First-principles data

DFT (LDA) run on Li2TaSbO6 in R-3 (remark: doubtful: it includes the strain energy of another functional's geometry) finished: heat of formation = -2.54 eV atom⁻¹
PET-OMat-S (machine-learned potential) run on ordered Pd2Ge0.25Si0.75 in Pm, monoclinic finished: heat of formation = -0.65 eV atom⁻¹
DFT-PBE run on ordered PbS0.5Se0.5 in Amm2, orthorhombic (remark: doubtful: it includes the strain energy of another functional's geometry) finished: heat of formation = -0.51 eV atom⁻¹
DFT-r2SCAN run on CaCu5-type LaCu5 in P6/mmm, hexagonal finished: heat of formation = -0.14 eV atom⁻¹; vs experiment: formation enthalpy = -75.7 kJ/mol (298 K)
MACE-MPA-0 (machine-learned potential) run on ordered Ta0.5Nb0.5Al3 in Cmmm, orthorhombic finished: heat of formation = -0.39 eV atom⁻¹
DFT-PBE run on NiCrP in P-62m (remark: doubtful: it includes the strain energy of another functional's geometry) finished: heat of formation = -0.31 eV atom⁻¹
DFT-PBE run on ordered ZnIn0.5Al1.5O4 in R-3m, rhombohedral finished: heat of formation = -2.29 eV atom⁻¹
AM05 run on NaBH4 in P42/nmc finished: heat of formation = -0.28 eV atom⁻¹; vs experiment: NaBH4 (Fm-3m): formation enthalpy = -189 kJ/mol, or -0.326 eV/atom (298.15 K, quoted from the HSC 5.1 thermochemical database)
revPBE+D3(BJ) run on ordered Cd0.25Mg0.75F2 in C2/m, monoclinic finished: heat of formation = -3.06 eV atom⁻¹
AM05 run on RhNi2Ag in P3m1, trigonal finished: heat of formation = 0.23 eV atom⁻¹
DFT-PBEsol run on Ca2LaTaO6 in Pmm2, orthorhombic finished: heat of formation = -2.97 eV atom⁻¹
RPBE run on Pb2SnHf3O9 in P-3m1, trigonal (remark: doubtful: it includes the strain energy of another functional's geometry) finished: heat of formation = -2.36 eV atom⁻¹
DFT (LDA) run on ZrSiSe in P4/nmm, tetragonal (remark: doubtful: it includes the strain energy of another functional's geometry) finished: heat of formation = -1.18 eV atom⁻¹
DFT-PBE run on PbTiN2 in P3m1, trigonal (remark: doubtful: it includes the strain energy of another functional's geometry) finished: heat of formation = -0.44 eV atom⁻¹
DFT-PBEsol run on HfWN2 in P-6m2 finished: heat of formation = -1.10 eV atom⁻¹
DFT (LDA) run on GaAlSeO6 in P-421m (remark: doubtful: it includes the strain energy of another functional's geometry) finished: heat of formation = -1.98 eV atom⁻¹
DFT-PBE run on Li3Ag3NAs in P3m1 finished: heat of formation = 0.05 eV atom⁻¹
AM05 run on Ag5PdSn2 in Pmm2 (remark: doubtful: it includes the strain energy of another functional's geometry) finished: heat of formation = -0.12 eV atom⁻¹
SevenNet-l3i5 (machine-learned potential) run on Li2MgGeO4 in C2/m, monoclinic finished: heat of formation = -2.11 eV atom⁻¹
DFT-PBE run on HgHF in F-43m, cubic finished: heat of formation = -0.27 eV atom⁻¹
MACE-MPA-0 (machine-learned potential) run on NbMnN in I-4m2, tetragonal finished: heat of formation = -0.49 eV atom⁻¹
PBE+D3(BJ) run on As2Te2S in R3m, rhombohedral finished: heat of formation = -0.04 eV atom⁻¹
DFT-PBE run on LaCrO3 in Pnma, orthorhombic (remark: not the ground state) finished: heat of formation = -2.76 eV atom⁻¹; vs experiment: formation enthalpy = -1536 kJ/mol (298.15 K, from solid-state cell emf measured at 875-1175 K)
DFT-PBEsol run on Ge2SnTiO6 in P4/mmm, tetragonal finished: heat of formation = -1.56 eV atom⁻¹
DFT-PBEsol run on Hf2ZrNbN4 in Cmmm, orthorhombic finished: heat of formation = -1.72 eV atom⁻¹
vdW-DF-C09 run on Cd3Sn5S8 in Fmm2, orthorhombic finished: heat of formation = -0.46 eV atom⁻¹
DFT-PBE run on Hf3NiSi4 in Pm, monoclinic finished: heat of formation = -0.56 eV atom⁻¹
DFT (LDA) run on HgMn3Te4 in P-3m1, trigonal, spins ferromagnetic (remark: doubtful: it includes the strain energy of another functional's geometry) finished: heat of formation = 0.15 eV atom⁻¹
DFT-PBE run on In6AlAs4Sb3 in R3m, rhombohedral finished: heat of formation = -0.18 eV atom⁻¹
DFT-PBE run on NbSiC2 in P63mc, hexagonal finished: heat of formation = 0.09 eV atom⁻¹
DFT (LDA) run on TaSn2S6 in P-3m1, trigonal (remark: doubtful: it includes the strain energy of another functional's geometry) finished: heat of formation = -0.70 eV atom⁻¹
revPBE run on ZnSiBi2 in R3m, rhombohedral (remark: doubtful: it includes the strain energy of another functional's geometry) finished: heat of formation = 0.23 eV atom⁻¹